(112̄0)-oriented NiCuAl₂ surface in #160, 5.5 Å thin film / r2SCAN+rVV10 / E_surf 1.6 J m-2
LaFeSi₃ in #107 / r2SCAN+rVV10 / volume 17 Å³/atom
wurtzite-stannite MgCu₂SiS₄, Hf_Cu, substitution level 1/8 / r2SCANh / theoretical width of the largest electronic gap close to EF 1.211 eV / theoretical E_LUMO − E_HOMO 1.211 eV / total spin moment ms of the cell 1 Bohr magnetons [experiment: undoped MgCu2SiS4 (Pmn21): band gap = 3.2 eV (powder, UV/Vis/NIR diffuse reflectance)]
Ca₅Ir₃O₁₂ in #189, B_O (5-fold site), substitution level 1/24 / HSE06 (remark: doubtful: the average over energy may be far from the value at the Fermi level itself, and can even change the other way) / mean density of states in a window of roughly ±0.4 eV centred on EF 0.229 states/eV per atom
Zr₂Ta₂WC₅ in #12 / r2SCAN / unit-cell edge length a 10.62 Å / lattice parameter b 3.201 Å / unit cell dimension c 7.852 Å
(100)-oriented HfTiTa₂Ge₂ surface in #107, 7.6 Å thin film / r2SCAN / average distance from each atom to its closest neighbor 2.699 Å / z_max − z_min of the slab's atomic positions 6.099 Å / minimum distance between any two atoms 2.612 Å
(112̄0)-oriented NaLuPo₂ surface in #166, 8.8 Å thin film / r2SCAN / ionisation energy 4.8 eV
CdAs₂ in #98, Ca_Cd, substitution level 1/16 / LDA / theoretical width of the largest electronic gap close to EF 0.351 eV / theoretical E_LUMO − E_HOMO 0.351 eV [experiment: undoped CdAs2 (I4122): band gap = 1.0 eV (approximate value, crystalline)]
RbCuCl₃ in #139, neutral V_Rb, simulation box of 40 atoms / MS-PBEl / total spin moment ms of the cell 1 Bohr magnetons
Al5PAs2Sb2 in R3m, neutral Al vacancy (site 4 of 5), 70-atom cell / r2SCAN / mean outward relaxation of the nearest neighbours around the defect 0.042 Å / displacement d_max of the most displaced host atom 0.170 Å
Co7Ga in Fm-3m, Ge substituting for Ga, 1 in 4 / r2SCAN / mean density of states in a window of roughly ±0.4 eV centred on EF 0.769 states/eV per atom / spin polarisation near the Fermi level -61.82 % / max. atomic spin moment ms 1.904 Bohr magnetons
W2P3 in C2/m, neutral O interstitial, 30-atom cell, W-rich / r2SCAN / formation energy E_f 0.4 eV
MnRe5Cd2Ge4 in Cmmm / HISS (remark: not the ground state; doubtful: the cell and its end members may not have kept one structure) / formation energy referenced to the P6/mmm phases of Mn₃CdGe₂ and Re₃CdGe₂ -54.58 meV atom⁻¹
(010)-oriented UCoGe surface in #62, 8.7 Å thin film / r2SCAN (remark: doubtful) / net spin moment 0.5 Bohr magnetons per atom
hcp Y, Ta_Y, substitution level 1/36 / TM (remark: doubtful: it includes the strain energy of another functional's geometry) / energy of substitution 1.7 eV
ordered Ga₀.₅Al₀.₅P in #25, Si_Al (site 1 of 2), dopant: Si, 8.33% / r2SCAN / unit-cell edge length a 3.851 Å / lattice parameter b 11.66 Å / unit cell dimension c 5.419 Å / mean dopant–neighbour distance over the 4 closest atoms 2.285 Å / relative change in mean atomic volume -0.664 %
FeRhCoGa in F-43m, (110) surface, 6.2 Å film / HSE06 / work function Φ 4.7 eV
(001)-oriented VAu₈ surface in #139, 8.0 Å thin film / SevenNet-0 (machine-learned potential) (remark: not the ground state) / E_surf 0.9 J m-2
TiFe2Rh in F-43m, (110) surface, 4.2 Å film / vdW-DF (remark: doubtful: it includes the strain energy of another functional's geometry) / E_surf 2.0 J m-2
Ge in #96, Ni_Ge (site 1 of 2), substitution level 1/48 / LDA (remark: doubtful: it includes the strain energy of another functional's geometry) / energy of substitution 1.4 eV
Mg5Pd6Sn in P2/m / HSE03 / theoretical energy gap 0.0 eV
Zr₂Nb₂Pd in #139 / PBEsol / formation energy -0.3 eV/atom
TiTaMo3 in Fmm2, (010) surface, 9.1 Å film / CHGNet 0.3.0 (machine-learned potential) / E_surf 1.8 J m-2
Sb₄O₅Cl₂ in #14, F_Cl, substitution level 1/8 / HSE06 / theoretical width of the largest electronic gap close to EF 3.705 eV / theoretical E_LUMO − E_HOMO 3.705 eV [experiment: Sb4O5Cl2 (P21/c): optical gap = 3.38 eV (from a Tauc plot that assumes a direct gap, at an unstated temperature, by diffuse reflectance, on a powder)]